DFT results

We ran HSE on tetragonal HfRa2O4 (#139) and found that its calculated band gap is 4.8 eV.
When tetragonal Ga2ZnGeAs4 (#82) is calculated with DD-RSH-CAM with spin-orbit coupling, the calculated band gap is 0.9 eV.
We ran HSE on orthorhombic SnSe (tin selenide) (#62) and found that its calculated band gap is 0.3 eV. In the lab, it shows a band gap of 0.89 eV (orthorhombic (GeS-type, Pnma), single crystal, 300 K, optical absorption).
We ran r2SCAN+U on cubic Fe2Co3Ca3O12 (#230) and found that its calculated band gap is 0.9 eV.
We ran r2SCAN+rVV10 on Cs3MnS4 (C2/c) and found that its calculated band gap is 0.0 eV.
When tetragonal ZnK2Te2 (#139) is calculated with HSE, the calculated band gap is 3.0 eV. Experiment gives ZnK2Te2 (Ibam) a band gap of 3.0 eV (powder, optical).
When K2AgNbS4 (Fddd) is calculated with HSE, the calculated band gap is 3.1 eV.
When triclinic ClF2 (chlorine difluoride) (#2) is calculated with HSE, the calculated band gap is 3.4 eV.
We ran r2SCAN+rVV10 on rhombohedral Ta4CPS (#166) and found that its calculated band gap is 0.0 eV.
We ran r²SCAN on trigonal Y2CH2 (#164) and found that its calculated band gap is 0.0 eV.
We ran r²SCAN on monoclinic ordered KMg0.5Cd0.5Br3 (#14) and found that its calculated band gap is 3.8 eV.
We ran GGA-PBEsol on monoclinic yttrium niobate and found that its calculated band gap is 3.6 eV. Experimentally, YNbO4 (C2/c) has a band gap of 4.56 eV (monoclinic fergusonite, powder, 300 K, diffuse reflectance).
When monoclinic IrP2 (iridium diphosphide) (#14) is calculated with HSE, the calculated band gap is 1.2 eV. Experimentally, it has an optical gap of 1.0 eV (arsenopyrite, powder, 295 K, approximate, diffuse reflectance).
We ran r²SCAN on YbMgSn (P63mc) and found that its calculated band gap is 0.0 eV.
When BaAg2GeS4 (I-42m) is calculated with HSE, the calculated band gap is 1.7 eV. When BaAg2GeS4 (I-42m) is measured, the band gap is 2.02 eV (powder, UV-Vis-NIR diffuse reflectance).
When monoclinic VCrBO7 (#4) is calculated with GGA-PBE, the calculated band gap is 2.3 eV.